Calculated properties

We ran DFT (PBEsol) on In4PAs2Sb (R3m) and found that its mass per unit volume is 5.447 g cm⁻³, its average nearest-neighbor distance ⟨d_NN⟩ is 2.626 angstrom, its cell length a is 4.342 angstrom, its unit cell dimension c is 42.66 angstrom and its mean bond length between the In site and its 4 nearest neighbours is 2.664 angstrom.
We ran DFT (PBE) on InAlPAs (Pmm2) and found that its mass per unit volume is 4.149 g cm⁻³, its average nearest-neighbor distance ⟨d_NN⟩ is 2.476 angstrom, its cell length a is 4.106 angstrom, its b is 4.134 angstrom, its unit cell dimension c is 5.840 angstrom and its mean bond length between the As site and its 4 nearest neighbours is 2.557 angstrom.
We ran DFT (PBEsol) on CuSnP2 (I-42d) and found that its mass per unit volume is 4.893 g cm⁻³, its average nearest-neighbor distance ⟨d_NN⟩ is 2.315 angstrom, its cell length a is 5.470 angstrom, its unit cell dimension c is 11.08 angstrom and its mean bond length between the Cu site and its 4 nearest neighbours is 2.242 angstrom.
When CsCl-type VMn is calculated with DFT (PBE), the mass per unit volume is 7.425 g cm⁻³, the average nearest-neighbor distance ⟨d_NN⟩ is 2.487 angstrom, the cell length a is 2.872 angstrom and the mean bond length between the Mn site and its 8 nearest neighbours is 2.487 angstrom. When it is measured, a = 2.904 Å (powder, X-ray Debye-Scherrer).